Calculated properties

[r²SCAN] Sc₂InSbO₆ (R3, rhombohedral), with the lattice vectors of Sc₂BiSbO₆: mean distance to the closest neighbouring atom = 2.107 angstrom, average nearest-neighbor distance at the 3-coordinate In site = 2.264 angstrom
[GGA-PBEsol] YGa₃ (Pm3̄m, cubic), -3% biaxial strain in (001), no Poisson relaxation: DOS within ~0.2 eV of EF = 0.403 states/eV per atom, strain energy = 23.18 meV atom⁻¹, mean biaxial stress (tension positive) = -6.727 GPa
[GGA-PBEsol] Sr₂In₆Ga (P3̄m1, trigonal) (remark: doubtful): DOS within ~0.2 eV of EF = 0.399 states/eV per atom
[BEEF-vdW] AgCu (P4/mmm): lowest q = 0 optical phonon frequency ν_opt (minus sign if imaginary) = 137.8 cm-1
[r²SCAN] MnCo2Pd9 (P4/mmm), on the lattice of MnCo2Ni9: polycrystalline transverse sound velocity = 3.580 km/s, Debye temperature from elastic constants = 543.3 K
[HSE12] SnPbAs₂ (R3m, rhombohedral): DOS within ~0.2 eV of EF = 0.356 states/eV per atom, ⟨vF⟩ = 8.739 10⁵ m/s
[LDA] CsAg₂OCl (P4/mmm, tetragonal): formation energy per atom = -0.84 eV/atom
[HSE] InGaMgS4 (R3m): effective mass of electrons = 0.21 m₀
[r²SCAN] pseudocubic Si₃P₄ (P4̄3m, cubic): formation energy per atom = -0.14 eV/atom
[HSE06+D3(BJ)] Mo₄ReS₉Te (Cm, monoclinic) (remark: doubtful: the cells may be in different spin or electronic states, so their differences needn't come from the stated change): magnetic moment = 0.06 Bohr magnetons per atom
[PET-MAD-S 1.6 (machine-learned potential)] Ag₂CuIn (P3m1, trigonal): B0 = 82 GPa
[HSE] Ca4Sn3O10 (I4/mmm): V/N = 13.3 A^3/atom
[PET-OMat-S (machine-learned potential)] KIBr₂ (R3̄m, rhombohedral): V/N = 51.3 A^3/atom
[GGA-PBEsol] Ba₂CoAuN (P4/mmm, tetragonal): DOS within ~0.2 eV of EF = 0.456 states/eV per atom, Hill-averaged shear modulus GH = 31.82 GPa, Hill-averaged Young's modulus = 82.81 GPa, elastic constant C11 = 116.0 GPa, elastic constant C12 = 32.36 GPa, elastic constant C13 = 27.25 GPa
[LDA+U] Cu₂CoI₄ (Fmm2, orthorhombic): magnetic moment = 0.00 Bohr magnetons per atom
[HSE] Co₇Ag (Fm3̄m, cubic): V/N = 12.8 A^3/atom
[BLYP+U] AmI2 (P21/c): magnetic moment = 2.33 Bohr magnetons per atom
[GGA-PBEsol] Rb2TlAlCl6 (P4/mmm): calculated band gap Eg = 0.00 eV
[r²SCAN] FeSn2 (I4/mcm), +3% shear strain between [100] and [001]: DOS within ~0.2 eV of EF = 0.431 states/eV per atom, spin polarization P close to the Fermi level = -4.87 %, largest local magnetic moment (spin contribution) = 2.134 Bohr magnetons; vs expt.: unstrained FeSn2 (I4/mcm): ordered moment = 1.7 μB (for Fe, at 5 K)
[AM05] Sc2Cu (I4/mmm): V/N = 19.3 A^3/atom
[mBEEF] TiCo₂CuAlGa (Pmm2, orthorhombic), ordered Pmm2 structure with 0% unlike-atom pairs (remark: doubtful: it includes the strain energy of another functional's geometry): formation energy per atom = -0.39 eV/atom
[r²SCAN] CoNi₄Si₁₀ (C2/m, monoclinic), uniaxial strain ε = -3% along [001]: DOS within ~0.4 eV of EF = 0.199 states/eV per atom, strain energy = 11.60 meV atom⁻¹, applied uniaxial stress (σ > 0 for tension) = -9.464 GPa
[r²SCAN] ZnGd₃O (R3̄m, rhombohedral): V/N = 21.7 A^3/atom
[GGA-PBEsol] lithium metaarsenite (LiAsO₂) (P4/nmm, tetragonal): volumetric mass density = 4.292 g/cm³, mean distance to the closest neighbouring atom = 1.905 angstrom, a = 3.168 angstrom, c-axis length = 8.777 angstrom, average distance from the As site to its first coordination shell = 1.759 angstrom